DFT results

## Cu2InO4 in C2/m
r2SCAN results
net magnetization: 0.00 μB per atom

## BaF7GaZn in P2_1/c, no. 14, (10-2)-oriented surface
r2SCAN results
ionization potential (IP): 8.76 eV

## Na2NbO4Rb in I-42m, no. 121
r2SCAN results
volumetric mass density: 3.57 g/cc
energy above the lowest-energy combination of other phases: 20 meV/atom
cohesive energy E_c: 4.98 eV/atom

## BiFeMg2O6 in R3, no. 146
r2SCAN+rVV10 results
mean atomic volume: 11.0 Å^3/atom

## MoPt3Si4 in Pnma, no. 62
r2SCAN results
elastic shear modulus: 97 GPa
elastic modulus (E): 250 GPa

## CsDyTe3Zn in Cmcm, no. 63
HSE06 results
remark: 4f levels left out
calculated smallest direct gap: 2.09 eV
calculated E_g^SOC: 1.83 eV
measured: band gap 2.12 eV (orthorhombic, approximate)

## CaCrO7P2 in P-1, no. 2
a learned potential, on slabs that it relaxed and DFT didn't results
weighted surface energy ⟨γ⟩ from the Wulff construction (slabs optimised with an ML potential, not with DFT): 0.73 J/m²
area fraction of the dominant facet family in the Wulff shape (MLIP-relaxed slabs, no DFT relaxation): 22 %
flatness of the equilibrium crystal shape from slabs relaxed with a machine-learning potential rather than DFT: 1.39
elongation of the Wulff polyhedron based on surface slabs relaxed by a machine-learned force field instead of DFT: 1.11
sphericity of the equilibrium crystal shape from slabs relaxed with a machine-learning potential rather than DFT: 0.88

## AgHg8O16Zn7 in P-1, no. 2
r2SCANh results
calculated bandgap energy: 1.48 eV

## Sr3WO6 in P21/c, (11-1) surface
r2SCAN results
surface energy γ: 0.99 J/m²

## CuF4Sr in I4/mcm, no. 140
r2SCAN+U+rVV10 results
mean atomic volume: 13.9 Å^3/atom
measured: volume 14.16 Å³/atom (diffraction)

## AuPd2Zr2 in Cmcm, no. 63
r2SCAN results
heat of formation: -0.71 eV/atom

## AlNaO8Ti3 in Cm, no. 8
HSE06 results
calculated bandgap energy: 4.27 eV

## CHf2N in R-3m, no. 166
r2SCAN results
mean atomic volume: 12.0 Å^3/atom

## Cu2LuO4 in I4_1/a, no. 88
r2SCAN results
bulk modulus K: 183 GPa

## Bi4S3Te3 in R3m, no. 160
r2SCAN+rVV10 results
volumetric mass density: 7.17 g/cc
energy above the lowest-energy combination of other phases: 15 meV/atom
cohesive energy E_c: 3.02 eV/atom

## ZrGe2 in Cmcm, (010) surface
r2SCAN results
remark: on (010), O next to Zr, H to Ge and Zr
E_a(H2O(g) dissociative adsorption, r2SCAN): 0.59 eV
energy barrier for H2O dissociation from the molecularly adsorbed state (r²SCAN): 1.09 eV
E_TS for H2O dissociation in r2SCAN: 0.593 eV
r2SCAN final-state (FS) energy of H2O split into neighbouring adsorbates: -0.09 eV

## PtN2 in Pa-3, Ru on Pt's site
r2SCAN, against HSE06's band edges results
energy of the defect's acceptor level (E_VBM = 0): 0.53 eV
depth of the defect's deepest level from the nearer band edge: 1.16 eV

## Cu20Sb11Tb3 in F-43m, no. 216
r2SCAN results
bulk modulus K: 90 GPa

## AlGaSb2 in R3m, no. 160
PBEsol results
bulk modulus K: 53 GPa

## BaN2Ti in P4/nmm, no. 129
derived from HSE06, and from the study of doping limits (r2SCAN, against HSE06's band edges) results
Fermi energy range ΔE_F between the two doping limits: 2.38 eV

## BiLaNiO in P4/nmm, no. 129
PBEsol results
calculated bandgap energy: 0.00 eV

## BiGa2S4 in P4/nnc
r2SCAN results
bulk modulus K: 25 GPa

## O7Ta2Th in C2/m, no. 12, (20-1)-oriented surface
r2SCAN results
surface energy γ: 0.92 J/m²

## KSi3As3 in Pbam
HSE06 results
calculated smallest direct gap: 2.07 eV
calculated E_g^SOC: 2.02 eV

## CaGeO8P2 in C2/c, no. 15, (311)-oriented surface
r2SCAN results
ionization potential (IP): 7.98 eV

## FeN3Sr3 in P6_3/m, no. 176, (0001)-oriented surface
r2SCAN results
surface energy γ: 0.73 J/m²

## rock-salt CaSe in Fm-3m
DD-RSH-CAM results
calculated E_g (DD-RSH-CAM): 3.61 eV
measured: band gap 3.85 eV (NaCl type, single crystal, 2 K, indirect, X conduction band to Gamma valence band)

## Ag7BiF48K24 in P-1, no. 2
r2SCAN results
mean atomic volume: 16.7 Å^3/atom

## DySiTi in P4/nmm, no. 129
r2SCAN results
remark: 4f moments left out
largest local moment: 0.69 μ_B
saturation magnetization: 0.09 T
magnitude of the spin polarization at the Fermi level: 29 %
lowest energy among non-FM spin configurations, referenced to FM: 37 meV per magnetic atom
measured: ordered moment 9.4 μB (for Dy, give or take 0.3, at 2 K, by neutron diffraction, on a powder)

## Au3Ni in P4/mmm, no. 123
r2SCAN results
calculated bandgap energy: 0.00 eV

## CaRh2B2 in Fddd, (111) surface
r2SCAN results
ΔE_H* (r2SCAN): -0.83 eV
ΔE_S* (r2SCAN): -2.493 eV
r2SCAN adsorption energy of H relative to that of S: 1.66 eV

## Zr15RuO32 in P1, (2-10) surface
r2SCAN results
surface energy γ: 1.25 J/m²